Q: What does GGA-PBE give for ordered Ta0.5Nb0.5VO5 (Pm)?
A: The mean electron mass is 2.25 electron masses.

Task: estimate the MACE-MPA-0 (machine-learned potential) result for PtAl2 (I4/mcm).
Answer: volume 16.2 Å³ per atom
Experiment gives PtAl2 (Fm-3m) a volume of 17.20 Å³/atom (diffraction).

Q: What does r2SCAN+rVV10 give for Zn4S3O (P3m1) (+2% biaxial strain in the (0001) plane) (remark: doubtful: it includes the strain energy of another functional's geometry)?
A: The energy relative to the unstrained cell is 5.344 meV/atom.

Q: What does GGA-PBE give for YNbO4 (Imm2) (remark: doubtful)?
A: The hole mass (harmonic mean over directions) is 4.871 m_e.

Task: estimate the r²SCAN result for SnEuN2 (P3m1) ((0001)-plane biaxial strain: +1.6%, cell clamped out of plane).
Answer: net moment 1.65 μB per atom

Task: estimate the SevenNet-l3i5 (machine-learned potential) result for ordered GaSb0.75As0.25 (P-43m) (+2% uniaxial deformation along [001]).
Answer: volume 28.2 Å³ per atom

Q: What does GGA-PBE give for ScNbO4 (P-4m2) (at 10 GPa)?
A: The lattice constant a is 3.472 Å, the lattice constant c is 5.116 Å, the density is 5.437 g/cm³, the mean distance to the nearest neighbour is 2.005 Å, the shortest distance from Sc to its first shell of neighbours is 2.040 Å and the longest distance from Sc to its first shell of neighbours is 2.040 Å.

Task: estimate the LDA result for HgPBr (Cm) ((001) plane strained biaxially by +1.5%).
Answer: density of states within about 0.2 eV of the Fermi level 0.123 states/eV per atom, energy relative to the unstrained cell 4.460 meV/atom and mean in-plane stress, positive in tension 1.967 GPa

Task: estimate the GGA-PBE result for ordered Al0.25In0.75As (P-43m) (+3% [110]/[001] shear strain).
Answer: energy relative to the unstrained cell 2.676 meV/atom and shear stress 1.051 GPa

Task: estimate the PBE+D3(BJ) result for PtHfS2Se2 (P2/m).
Answer: volume 20.7 Å³ per atom

Q: What does GGA-PBEsol give for GaAlN2 (P3m1) (-1% biaxial strain in the (11-20) plane)?
A: The volume is 10.8 Å³ per atom.

Q: What does GGA-PBEsol give for ZnMg2O3 (P-3m1) ((11-20)-plane biaxial strain: +1%, cell clamped out of plane)?
A: The mean distance to the nearest neighbour is 2.117 Å, the shortest distance from Mg to its first shell of neighbours is 2.108 Å and the longest distance from Mg to its first shell of neighbours is 2.135 Å.

Task: estimate the r²SCAN result for Zr2SrPbO6 (P4/mmm) (remark: doubtful).
Answer: mean electron mass 0.82 electron masses

Task: estimate the r²SCAN result for Al2GaIn3N6 (P3m1) (-3% uniaxial deformation along [0001]).
Answer: theoretical smallest direct gap 0.698 eV

Q: What does vdW-DF-cx give for K2NiF4-type dicalcium silicate (I4/mmm) ((110)-plane biaxial strain: +2%, cell clamped out of plane) (remark: doubtful)?
A: The hole mass (harmonic mean over directions) is 1.112 m_e.

Q: What does LDA give for ordered Ge0.75Si0.25 (P-6m2)?
A: The energy of formation is 0.03 eV per atom.

Task: estimate the optB86b-vdW result for rock salt silicon carbide (Fm-3m).
Answer: density of states within about 0.2 eV of the Fermi level 0.146 states/eV per atom

Q: What does MACE-MPA-0 (machine-learned potential) give for LuYSc2O6 (Pm) (remark: without LO-TO splitting)?
A: The top optical phonon is 573 cm⁻¹.

Q: What does PET-MAD-S 1.6 (machine-learned potential) give for NiTi3Si4 (Pm) ((001) plane strained biaxially by +2.25%)?
A: The volume is 14.2 Å³ per atom.

Task: estimate the GGA-PBE result for GeWO5 (Amm2).
Answer: volume 12.8 Å³ per atom

Q: What does PBEsol+SOC give for PbGe (P6_3/mmc) (external pressure of 4.5 GPa)?
A: The density of states at the Fermi level is 0.522 states/eV per atom.

Task: estimate the LDA result for an atomically thin sheet of WS2 (tungsten disulfide) (ε = +6% along the shortest lattice translation, zero transverse strain).
Answer: theoretical band gap 0.00 eV

Q: What does rigid-ion Morse (force field) give for MgZnO2 (I41/amd) (+1% uniaxial strain along [100])?
A: The volume is 9.3 Å³ per atom.

Q: What does PBE+U give for Ni2Cr3NaO8 (Cm)?
A: The volume is 11.1 Å³ per atom.

Task: estimate the GGA-PBEsol result for Ni3Co3Fe2 (P-4m2).
Answer: lattice constant a 3.505 Å, lattice constant c 6.896 Å, density 9.106 g/cm³ and mean distance to the nearest neighbour 2.451 Å

Task: estimate the GGA-PBEsol result for ordered NiGe0.5Si0.5 (Pmn2_1) ((001) plane strained biaxially by -2%).
Answer: volume 12.2 Å³ per atom

Task: estimate the PET-MAD-S 1.6 (machine-learned potential) result for PtGe4 (Ccce).
Answer: volume 17.8 Å³ per atom

Q: What does non-SCC DFTB (tight binding) give for SiO2 (silica) (C2/c) ((010) plane strained biaxially by +1.6%)?
A: The volume is 14.4 Å³ per atom.
In the lab, unstrained SiO2 (C2/c) shows a volume of 17.22 Å³/atom (diffraction).

Q: What does GGA-PBE give for SnNiAuBi (P3m1)?
A: The density is 11.13 g/cm³, the mean distance to the nearest neighbour is 2.693 Å, the lattice constant a is 4.287 Å, the lattice constant c is 5.467 Å and the mean distance from the Bi site to its 6 nearest neighbours is 2.855 Å.

Task: estimate the GGA-PBEsol result for CoVSi (P-62m).
Answer: volume 11.7 Å³ per atom
Measurements on CoVSi (Pnma) find a volume of 12.23 Å³/atom (293 K, diffraction).

Task: estimate the r²SCAN result for CsMnI3 (P63/mmc) (+2% biaxial strain in the (0001) plane).
Answer: net moment 0.00 μB per atom

Task: estimate the MACE-MPA-0 (machine-learned potential) result for ordered Cd0.75Hg0.25O (Pm-3m).
Answer: volume 14.0 Å³ per atom